Simulation summary

Task: estimate the HSE result for MgZn2SSe2 (space group Cmc21).
Answer: volume 23 Å³/atom

Task: estimate the r²SCAN result for Au2ZnSnTe4 (space group I-42m).
Answer: density of states within about 0.2 eV of the Fermi level 0.120 states/eV per atom

Task: estimate the M06-2X result for Hf2N2O (space group I4/mmm).
Answer: calculated smallest direct gap 5.859 eV

Q: What does r²SCAN give for dicobalt boride (space group I4/mcm) (+1.6% (001) biaxial strain)?
A: The density of states within about 0.2 eV of the Fermi level is 0.574 states/eV per atom, the spin polarisation near the Fermi level is -63.22 %, the largest spin moment on one atom is 1.466 μB, the energy relative to the unstrained cell is 6.472 meV/atom and the mean in-plane stress, positive in tension is 6.995 GPa.
As measured, unstrained Co2B (I4/mcm) has an ordered moment of 0.81 μB (single crystal, for Co, magnetometry).